compound & space group & case & observed & theory & calculated band gap [eV] \\
\hline
Pb$_3$HfNb$_2$O$_9$ & No. 65 & biaxial ε$_∥$ = +1%, (100) plane & - & LDA & 0.00 \\
ordered Ge$_{0.25}$Si$_{0.75}$O$_2$ & No. 10 & [100] axis strained by -3.6%, remaining dimensions unchanged & - & rev-vdW-DF2 & 4.26 \\
ordered Cd$_{0.625}$Zn$_{0.375}$S & No. 8 & - & - & HSE06@PBE & 2.15 \\
pyrite-type PtP2 & Pa-3 & - & - & PBEsol & 1.18 \\
Sn$_2$CdTe$_3$ & No. 164 & in the Sn$_2$GeTe$_3$ lattice & - & PBE & 0.00 \\
SrZrO$_3$ & No. 221 & under an applied pressure of 20 GPa & - & HSE06@PBE & 5.41 \\
CaIn$_2$ & No. 194 & biaxial ε$_∥$ = +1%, (10$\bar{1}$0) plane & - & PBE+D3(BJ) & 0.00 \\
MgZn2O3 & P63mc & - & MgZn2O3 (alloy, P63mc): band gap = 3.99 eV (film, optical transmission) & LDA & 1.33 \\
ordered WS$_{0.75}$Se$_{1.25}$ & No. 156 & +2.25% strain applied along the [0001] axis & - & GFN1-xTB (tight binding) & 1.47 \\
hcp Au & No. 194 & biaxial ε$_∥$ = -0.5%, (11$\bar{2}$0) plane & unstrained Au (Fm-3m): band gap = 0 eV (a metal, no gap) & r2SCAN+D4 & 0.00 \\
Si$_3$GeN$_4$SeO & No. 1 & biaxial ε$_∥$ = -1.5%, (100) plane & - & PBE0@PBE & 5.69 \\
fluorite ZrO$_2$ & - & - & band gap = 5.8 eV (cubic fluorite, indirect) & LAK & 3.90 \\
ordered Si$_{0.25}$Ge$_{0.75}$O$_2$ & No. 5 & - & - & HSE06@PBE & 5.48 \\
RbMoRuAs2 & I-4m2 & +2.4% uniaxial strain along [110], other dimensions held & - & PBEsol & 0.00 \\
ordered W$_{0.75}$Mo$_{0.25}$SeTe & No. 8 & ε$_{biax}$ = +1.6% in the (100) plane, all other strains zero & - & PBE+D3(BJ) & 0.54 \\
AgCu$_2$In & No. 216 & - & - & r2SCAN+SOC & 0.00 \\